Task: estimate the PBE result for ordered PbZrS$_{0.5}$Se$_{2.5}$ (space group Amm2) (remark: doubtful: the gap is so narrow that the bands may be inverted).
Answer: electron band mass 0.41 m_0

Q: What does PBE give for a freestanding sheet of antimony telluride (Sb$_2$Te$_3$) (strained +2% along both in-plane axes)?
A: The lowest q = 0 optical phonon frequency ν$_{opt}$ (minus sign if imaginary) is 43.61 cm-1.

Q: What does r2SCAN give for ordered CaSe$_{0.25}$Te$_{0.75}$ (space group P$\bar{4}$m2)?
A: The crystal density is 3.418 g/cc, the average nearest-neighbour interatomic distance is 2.983 Å, the a-axis lattice constant is 5.445 Å, the unit cell dimension c is 10.20 Å and the mean bond length between the Ca site and its 4 nearest neighbours is 3.019 Å.

Task: estimate the r2SCAN result for AgCu$_5$Sn$_2$ (space group Pmm2) (+1.6% isotropic strain within the (001) plane).
Answer: a-axis lattice constant 4.399 Å, crystal density 9.099 g/cc, average nearest-neighbour interatomic distance 2.652 Å and out-of-plane strain ε$_⊥$ for the (001) orientation -1.752 %

Q: What does PBE give for CaNiO$_2$ (space group R$\bar{3}$m)?
A: The ΔE$_f$ is -1.71 eV atom⁻¹.

Q: What does SevenNet-0 (machine-learned potential) give for ordered Al$_2$P$_{0.5}$Sb$_{0.5}$Bi (space group P3m1) (remark: without LO-TO splitting)?
A: The top zone-centre optical mode is 404 cm-1.

Q: What does PBEsol give for Li3As (space group Fm-3m)?
A: The crystal density is 2.780 g/cc, the average nearest-neighbour interatomic distance is 2.648 Å, the a-axis lattice constant is 6.116 Å and the mean bond length between the As site and its 8 nearest neighbours is 2.648 Å.
Experimentally, it has a = 6.214 Å (powder X-ray diffraction). Experimentally, Li3As (hexagonal, P63/mmc) has a density of 2.42 g/cm³ (calculated from crystal structure).

Q: What does PBEsol give for C15 ScAl$_2$ (+4.5% biaxial strain parallel to (001), zero out-of-plane strain)?
A: The average DOS within approximately ±0.2 eV of the Fermi level is 0.643 states/eV per atom, the E(ε) − E(0) is 47.27 meV/atom and the mean biaxial stress (tension positive) is 8.463 GPa.

Task: estimate the PET-MAD-S 1.6 (machine-learned potential) result for ordered Sc$_{0.5}$Al$_{0.5}$N (space group I4$_1$/amd) (under an applied pressure of 9 GPa).
Answer: enthalpy relative to the P4/mmm phase -78.57 meV/atom

Q: What does PBE give for rutile-type calcium bromide (under an applied pressure of 2 GPa)?
A: The average volume per atom is 32.3 Å³/atom.
Measurements on CaBr2 (Pnnm) at ambient pressure find a volume of 32.74 Å³/atom (diffraction).

Task: estimate the PBE result for MgMnO3 (space group I4/mcm) (remark: doubtful).
Answer: electron band mass 0.38 m_0

Task: estimate the r2SCAN result for ordered Sn$_{0.25}$Si$_{0.75}$O$_2$ (space group R3m).
Answer: calculated energy band gap 3.87 eV

Q: What does PBEsol give for ordered SnZr$_{0.5}$Hf$_{0.5}$O$_3$ (space group Pmm2)?
A: The average volume per atom is 14.1 Å³/atom.

Task: estimate the PBEsol result for SnSiGe2 (space group P31m) (+1.5% biaxial strain in the (0001) plane).
Answer: a-axis lattice constant 7.223 Å, unit cell dimension c 6.753 Å, crystal density 4.769 g/cc, average nearest-neighbour interatomic distance 2.469 Å, shortest Si–X distance (X in the first shell) 2.411 Å and maximum first-shell bond length around silicon 2.565 Å

Q: What does GW (G0W0@PBEsol) give for ordered Zr$_{0.5}$Ti$_{0.5}$O$_2$ (space group I$\bar{4}$m2) (+3% uniaxial strain parallel to [001])?
A: The calculated energy band gap is 3.97 eV.
Measurements on unstrained Zr0.5Ti0.5O2 (alloy, Pbcn) find a band gap of 3.65 eV (diffuse reflectance at room temperature).

Q: What does PBEsol give for Zr3W2Si3 (space group P63/mcm) (+1.8% shear strain between [11-20] and [1-100])?
A: The average nearest-neighbour interatomic distance is 2.659 Å, the shortest Si–X distance (X in the first shell) is 2.665 Å and the maximum first-shell bond length around silicon is 3.059 Å.

Task: estimate the PBE result for HfZr2TiO8 (space group C222) (-3% biaxial strain in the (001) plane).
Answer: electron band mass 0.79 m_0

Task: estimate the PBE result for Y$_{11}$Mn$_4$In$_9$ (space group Cmmm).
Answer: total magnetic moment per atom 0.45 μ_B/atom

Q: What does r2SCAN give for ordered In$_{0.75}$Ga$_{0.25}$Te$_{0.875}$S$_{0.125}$ (space group Amm2) (+2% uniaxial strain parallel to [100])?
A: The average volume per atom is 31.6 Å³/atom.

Q: What does PBE+D3(BJ) give for 1T-hafnium disulfide (space group P$\bar{3}$m1) (+2% isotropic strain within the (0001) plane)?
A: The out-of-plane strain ε$_⊥$ for the (0001) orientation is -0.807 %.

Task: estimate the PBE result for In$_2$CO (space group Fd$\bar{3}$m) (remark: doubtful).
Answer: average DOS within approximately ±0.4 eV of the Fermi level 0.226 states/eV per atom

Task: estimate the PBEsol result for trigonal potassium hexafluorogermanate (+1% uniaxial strain parallel to [0001]).
Answer: static dielectric constant κ 7.9

Q: What does vdW-DF give for cubic calcium stannate (under an applied pressure of 4 GPa)?
A: The average volume per atom is 13.7 Å³/atom.
As measured, CaSnO3 (Pm-3m) at ambient pressure has a volume of 10.97 Å³/atom (diffraction).

Task: estimate the PBE result for sodium lanthanum tungstate (NaLaW$_2$O$_8$) (space group I$\bar{4}$) (+1% uniaxial strain parallel to [001]) (remark: doubtful).
Answer: direction-averaged hole mass m$_h$ (harmonic mean) 2.583 m_0

Q: What does EAM (force field) give for Ti$_3$TaAl$_8$ (space group Imm2) (+2% isotropic strain within the (010) plane)?
A: The average volume per atom is 17.2 Å³/atom.

Task: estimate the AM05 result for Li$_6$CS (space group P$\bar{6}$m2) (+3% isotropic strain within the (0001) plane).
Answer: average DOS within approximately ±0.2 eV of the Fermi level 0.101 states/eV per atom, E(ε) − E(0) 7.249 meV/atom and mean biaxial stress (tension positive) 2.999 GPa

Task: estimate the PBEsol result for ordered WVGe$_{1.5}$Si$_{2.5}$ (space group Pm).
Answer: ΔE$_f$ -0.33 eV atom⁻¹

Task: estimate the r2SCAN result for a freestanding sheet of CdSeMoO$_6$.
Answer: a-axis lattice constant 5.184 Å, average nearest-neighbour interatomic distance 1.806 Å, vertical height h between the lowest and highest atoms 7.843 Å, shortest Mo–X distance (X in the first shell) 1.701 Å and maximum first-shell bond length around molybdenum 1.894 Å

Task: estimate the PBE result for NiPt (space group R$\bar{3}$m) (ferromagnetic).
Answer: average DOS within approximately ±0.4 eV of the Fermi level 1.382 states/eV per atom, degree of spin polarisation around E$_F$ -51.48 % and largest local spin magnetic moment μ$_{spin}$ 0.826 μB
In the lab, Ni0.5Pt0.5 (alloy, Fm-3m) shows an ordered moment of 0.28 μB (for Ni, magnetic diffuse neutron scattering).

Q: What does PBEsol give for a freestanding sheet of LuNaAsCl?
A: The in-plane ⟨Y$_{2D}$⟩ is 47.80 N/m.

Task: estimate the PBEsol result for potassium metaantimonate (KSbO$_3$) (space group Pnma) (+2.4% biaxial strain parallel to (100), zero out-of-plane strain) (remark: doubtful).
Answer: E(ε) − E(0) 14.56 meV/atom

Q: What does PET-OMat-S (machine-learned potential) give for Au$_2$Ni$_3$Sn$_2$ (space group C2/m) (-0.75% uniaxial strain parallel to [001])?
A: The E(ε) − E(0) is 0.306 meV/atom and the σ (uniaxial, tension positive) is -0.760 GPa.